Crystal; Space group; Functional; Volume per atom [Å3/atom]; measured
MgRh4Zn2Ge (magnesium rhodium zinc germanide); P4/mmm; r2SCAN; 13.6; -
Na2CaUS4 (sodium calcium uranium sulfide); I-4m2; r2SCAN; 23.0; -
AsSe2Sn3; C2/c; r2SCAN+rVV10; 25.5; -
La-Au-In-Ga compound La2Au3InGa4; P-4m2; r2SCAN; 21.3; -
TbAuAl; Pnma; r2SCAN; 20.8; -
Sc-Ir-Ga compound Sc4IrGa3; Pmm2; r2SCAN; 19.1; -
Y-Pd-Au compound YPd3Au4; Immm; r2SCAN; 17.4; -
Ba3(Te2O5)(TeO3)Br2; Pnma; r2SCAN; 21.7; -
Ba2CaPdO6 (barium calcium palladium oxide); Fm-3m; r2SCAN; 14.6; -
AgSc2S4 (silver scandium sulfide); Fd-3m; r2SCAN; 21.8; -
ScZr2NiCu2Al3; Amm2; r2SCAN; 16.3; -
C17H12O4; P-1; r2SCAN+rVV10; 9.6; -
Be2GeO4; R-3; r2SCAN; 9.4; -
CsHgBr3; C2/c; r2SCAN+rVV10; 36.0; CsHgBr3 (P32): volume 37.04 Å³/atom (296 K, diffraction)
Ba2BN2H; Pnma; r2SCAN; 19.6; -
LaMoO4F; P21/c; r2SCAN; 16.0; -